First-principles data

Q: What does DFT-PBE give for Y2HfGeO7 (Cm) (external pressure of 5 GPa)?
A: The volume is 12.3 Å³ per atom.

Q: What does BLYP+D3 give for CdS (P6_3mc)?
A: The mean electron mass is 0.12 electron masses.
When CdS (wurtzite, zincblende) is measured, the electron mass is 0.21 m_e (300 K).

Q: What does RPBE give for YFeSi (P4/nmm)?
A: The density of states within about 0.2 eV of the Fermi level is 0.899 states/eV per atom.

Q: What does MACE-MPA-0 (machine-learned potential) give for Ni4SiGe3 (Cm)?
A: The energy of formation is -0.31 eV per atom.

Q: What does optB88-vdW give for IrAuAg2 (Pmm2)?
A: The volume is 16.8 Å³ per atom.

Task: estimate the MACE-MPA-0 (machine-learned potential) result for rutile MnO2 (remark: not the ground state).
Answer: volume 9.8 Å³ per atom
In the lab, MnO2 (P42/mnm) shows a volume of 9.30 Å³/atom (diffraction).

Task: estimate the DFT-PBE result for Ni2H (R-3m) (AFM, alternating (0001) planes).
Answer: volume 7.9 Å³ per atom

Q: What does DFT (LDA) give for TiCo6Ge6 (P6/mmm) (remark: doubtful: it includes the strain energy of another functional's geometry)?
A: The energy of formation is -0.37 eV per atom.

Task: estimate the GLLB-SC result for Ga2InP3 (P3m1) ((0001)-plane biaxial strain: -1.5%).
Answer: mean electron mass 0.12 electron masses

Q: What does HSEsol give for ZnCr2Se4 (Fd-3m) (-2.4% uniaxial strain along [111])?
A: The computed band gap is 0.89 eV.
Measurements on ZnCr2Se4 (Fd-3m) find an optical gap of 1.28 eV (at room temperature, by optical measurement, on a single crystal).

Task: estimate the PBE+D3(BJ) result for W2Mo2S5Se3 (P3m1) ((0001)-plane biaxial strain: -3%).
Answer: lattice constant a 3.102 Å, lattice constant c 24.95 Å, density 7.643 g/cm³, mean distance to the nearest neighbour 2.430 Å, shortest distance from S to its first shell of neighbours 2.389 Å and longest distance from S to its first shell of neighbours 2.391 Å

Task: estimate the DFT-PBE result for tetragonal SrCuO2.
Answer: volume 13.7 Å³ per atom

Task: estimate the DFT-PBEsol result for CdZn3S4 (P3m1) ((0001)-plane biaxial strain: -1%).
Answer: mean electron mass 0.16 electron masses

Q: What does r2SCAN+D3(BJ) give for Ag3Al5 (P4/mmm)?
A: The computed band gap is 0.00 eV.

Task: estimate the DFT-r2SCAN result for KLaHfTiO6 (F-43m) (external pressure of 8 GPa) (remark: doubtful).
Answer: mean electron mass 0.63 electron masses

Q: What does SevenNet-l3i5 (machine-learned potential) give for Ba2TiRuO6 (P4/mmm)?
A: The elastic Debye temperature is 497.9 K.

Task: estimate the PET-MAD-S 1.6+D3(BJ) (machine-learned potential) result for rutile HfO2 (P42/mnm) (-2% biaxial strain in the (001) plane).
Answer: energy relative to the unstrained cell 12.11 meV/atom and mean in-plane stress, positive in tension -7.995 GPa

Task: estimate the DFT-PBEsol result for a two-dimensional structure of PbCl2.
Answer: mean in-plane Young's modulus of the sheet 15.50 N/m

Q: What does DFT-PBEsol give for Sn4C3Ge (P3m1)?
A: The density of states within about 0.2 eV of the Fermi level is 0.258 states/eV per atom.

Q: What does PET-OMAD-S (machine-learned potential) give for ZrTa3Si4 (Pmm2) (remark: without LO-TO splitting)?
A: The top optical phonon is 417 cm⁻¹.

Task: estimate the DFT-PBEsol result for Ca3Ag3PAs2 (P-6) ((0001)-plane biaxial strain: -2.4%).
Answer: energy relative to the unstrained cell 10.11 meV/atom and mean in-plane stress, positive in tension -3.490 GPa

Q: What does DFT-r2SCAN give for CuAu-ordered Ga2SbAs (P-4m2)?
A: The lowest optical phonon at the zone centre (negative if imaginary) is 67.29 cm⁻¹.

Q: What does DFT-PBE give for Ti4NbN5 (R-3m)?
A: The density of states within about 0.2 eV of the Fermi level is 0.434 states/eV per atom.

Task: estimate the PET-MAD-S 1.6 (machine-learned potential) result for KZrPBr2 (P-6m2).
Answer: energy of formation -1.48 eV per atom

Q: What does rev-vdW-DF2 give for Sn2ZnO3 (P4mm)?
A: The lattice constant a is 3.873 Å, the lattice constant c is 14.04 Å, the density is 5.529 g/cm³ and the mean distance to the nearest neighbour is 2.128 Å.

Q: What does DFT-PBEsol give for anti-CdCl2-type Cs2O (ε_biax = -2.25% in the (0001) plane, all other strains zero)?
A: The lowest optical phonon at the zone centre (negative if imaginary) is 51.41 cm⁻¹.

Q: What does DFT-PBEsol give for FeCoNi2 (Pmma) ((001)-plane biaxial strain: +1.6%)?
A: The net moment is 1.36 μB per atom.

Task: estimate the MACE-MPA-0 (machine-learned potential) result for V6PtPd (Pm-3) ((001)-plane biaxial strain: +0.75%).
Answer: volume 14.0 Å³ per atom

Task: estimate the MACE-MPA-0 (machine-learned potential) result for AlB7N8 (Imm2) (remark: doubtful: it includes the strain energy of another functional's geometry).
Answer: energy of formation -1.06 eV per atom

Task: estimate the DFT-PBEsol result for Ga4Sb3Bi (Cc).
Answer: energy relative to the Pm order 0.158 meV/atom

Q: What does DFT-PBEsol give for LaTi2SbO6 (Cm)?
A: The density is 6.100 g/cm³, the mean distance to the nearest neighbour is 1.997 Å, the lattice constant a is 5.710 Å, the lattice constant b is 5.476 Å, the lattice constant c is 7.913 Å and the β of the conventional cell is 95.47 °.

Q: What does DFT-PBE give for Ba2AgSb (Fm-3m)?
A: The lattice constant a is 8.350 Å, the density is 5.754 g/cm³, the mean distance to the nearest neighbour is 3.616 Å, the shortest distance from Sb to its first shell of neighbours is 3.616 Å and the longest distance from Sb to its first shell of neighbours is 3.616 Å.